| crystal | space group | case | functional | remark | volume [Å³ per atom] | experiment |
|---|---|---|---|---|---|---|
| H4 S2 Sc4 Se1 Te1 | C2/m, no. 12 | - | r2SCAN | - | 14 | - |
| Fe1 V3 | Pm-3n, no. 223 | under biaxial strain of -1.5% in the (001) plane | HSE06 | - | 12 | - |
| C15b Laves phase MgCu4Sn | - | - | SCAN+rVV10 | - | 14 | - |
| VPbO2 | R-3m | -1% uniaxial strain along [11-20] | PBEsol | - | 14 | - |
| Ta1 V4 | R-3m, no. 166 | - | r2SCAN | - | 14 | - |
| YZrCo3Al | R3m | - | vdW-DF-cx | - | 15 | - |
| Cu3 Rh2 | I4/mmm, no. 139 | at p = 16 GPa | HISS | doubtful: it relaxed to a cell whose proportions differ from the given one's by over 8% | 12 | - |
| ordered Mg0.5Cd0.25Zn0.25O | P-4m2, no. 115 | under uniaxial strain of -0.5% in the [001] direction | PBEsol | - | 13 | - |
| Co1 Pt1 Ru1 V1 | Pmmm, no. 47 | - | r2SCAN | - | 13 | - |
| CsCl-type LaCd | - | - | WC | - | 29 | volume = 29.66 Å³/atom (diffraction) |
| Ag1 O6 P3 | P2/m, no. 10 | - | HSE06 | - | 15 | - |
| Hf1 In1 Ni1 Pt1 | F-43m, no. 216 | - | PBEsol | - | 16 | - |
| Al5 Ba1 | P6/mmm, no. 191 | - | LDA | - | 22 | - |
| C3IN | P21/m | at 3 GPa | r2SCAN+D3(BJ) | - | 17 | - |
| Hf2 N1 Zn1 | P63/mmc, no. 194 | - | AM05 | - | 15 | - |
| Zr2Nb2CB3 | Cmmm | - | r2SCAN | - | 13 | - |